{"compound": "Hf5Ga3", "space_group": "P6_3/mcm", "system": "(11-22) surface", "method": "r2SCAN", "E_vac − E_F [eV]": 3.99}
{"compound": "BiSnO2Cl", "space_group": "I4mm", "system": "scheme: MBD-FI, parts: layers", "method": "HSE06 without dispersion (on r²SCAN+rVV10's structures)", "exfoliation energy per unit area from dispersion-uncorrected HSE06 [meV/Å^2]": 5.3}
{"compound": "Li2BaMg2Si2", "space_group": "R-3m", "system": "(10-11) surface", "method": "r²SCAN+rVV10", "E_surf [J/m2]": 0.70}
{"compound": "HfTaSe", "space_group": "P4/nmm", "method": "r²SCAN+D4", "interlayer sliding barrier [meV/Å^2]": 7.20, "energy barrier for interlayer sliding at the more resistant gap if two exist [meV/Å^2]": 7.20}
{"compound": "ThNbN3", "space_group": "Cmcm", "system": "(010) surface", "method": "r2SCAN", "ionization potential (IP) [eV]": 5.75}
{"compound": "beta-NaFeO2-type lithium gallium disulfide", "method": "the study of doping limits (r²SCAN, against HSE06's band edges)", "n-type pinning energy below the CBM [eV]": 0.84, "p-type doping limit above the VBM [eV]": 0.71}
{"compound": "ε-Bi2O3", "space_group": "Pccn", "system": "pH: 7", "method": "a Pourbaix diagram (r²SCAN, with tabulated energies of ions and oxides)", "energy above the Pourbaix hull at pH = 7 and E = 1.23 V [eV per atom]": 0.02, "dissolved plus gaseous atom fraction on an O- and H-free basis (pH = 7, E = 1.23 V) [%]": 0.00, "volume ratio of oxygen-containing solid products to the parent phase at pH 7 and 1.23 V": 0.9}
{"compound": "TbMn6Ge6", "space_group": "P6/mmm", "method": "r2SCAN", "remark": "4f levels left out", "calculated band gap E_g [eV]": 0.00}
{"compound": "Sc2Se2S", "space_group": "C2/m", "system": "Rh interstitial (Rh_i)", "method": "the study of a defect (r²SCAN, against HSE06's band edges)", "energy of formation of the defect with the Fermi energy at the gap centre, in the growth limit that favours it [eV]": 1.11, "formation energy of the interstitial with the Fermi level at midgap, referenced to the pure element [eV]": 1.11}
{"compound": "Cs2HgPdBr6", "space_group": "I4/mmm", "method": "r²SCAN+rVV10", "density [g/cc]": 5.26, "energy above the lowest-energy combination of other phases [meV per atom]": -12, "cohesive energy [eV per atom]": 2.73}
{"compound": "FeGaO4", "space_group": "P2_1/c", "method": "r2SCAN", "K_0 [GPa]": 212}
{"compound": "ZnHfO3", "space_group": "R-3c", "system": "(11-20) surface", "method": "the study of adsorption in HSE06+D4 (starting from r²SCAN's structures)", "F* adsorption energy ΔE_ads (hybrid DFT, HSE06+D4) [eV]": 0.67}
{"compound": "LaYSe3", "space_group": "Pnma", "method": "r2SCAN", "K_0 [GPa]": 68}
{"compound": "BiScSe3", "space_group": "Pnma", "method": "r²SCAN+rVV10", "mean surface energy of the equilibrium morphology [J/m2]": 0.39, "proportion of the equilibrium particle surface occupied by the dominant facet type [%]": 49, "equilibrium morphology flatness": 1.917, "elongation of the equilibrium crystal shape": 1.1, "formation energy of a 5-nanometer particle [eV per atom]": -1.093}
{"compound": "Hg2Cd", "space_group": "I4/mmm", "method": "r2SCAN", "net magnetic moment μ [μ_B/atom]": 0.00}
{"compound": "Ba15Cu32GeO32", "space_group": "I-4m2", "method": "r2SCAN", "ΔE_f [eV per atom]": -1.42}
{"compound": "Tl3TaSe4", "space_group": "I-43m", "method": "r2SCAN", "shear modulus G [GPa]": 7, "Young modulus [GPa]": 18}
{"compound": "La3O3Se", "space_group": "R-3", "system": "(11-23) surface", "method": "r2SCAN", "remark": "on (11−23), next to La", "H2 dissociated-state energy with the fragments next to each other (r2SCAN meta-GGA) [eV]": -1.92}
{"compound": "CsNiFeF6", "space_group": "Imma", "method": "r²SCAN+U", "density [g/cc]": 4.30, "energy above the lowest-energy combination of other phases [meV per atom]": -17}
{"compound": "TlBa16Cu15O24", "space_group": "Cm", "method": "r²SCANh", "calculated band gap including spin-orbit coupling [eV]": 2.60, "density [g/cc]": 5.21, "energy above the lowest-energy combination of other phases [meV per atom]": 38}
{"compound": "Sc6Pd7Ga16", "space_group": "Fm-3m", "system": "(100) surface", "method": "r2SCAN", "E_surf [J/m2]": 1.19}
{"compound": "ErMoB3", "space_group": "P2_1/m", "method": "r2SCAN", "density [g/cc]": 8.69, "energy above the lowest-energy combination of other phases [meV per atom]": -38, "total density of states (TDOS) at E_F [per eV per atom]": 0.21}
{"compound": "Rb2AuCd", "space_group": "R3m", "method": "r²SCAN+rVV10", "net magnetic moment μ [μ_B/atom]": 0.00}
{"compound": "(H3O)4HfWF12", "space_group": "C2/m", "method": "r²SCAN+rVV10", "volume per atom [Å3/atom]": 9.6}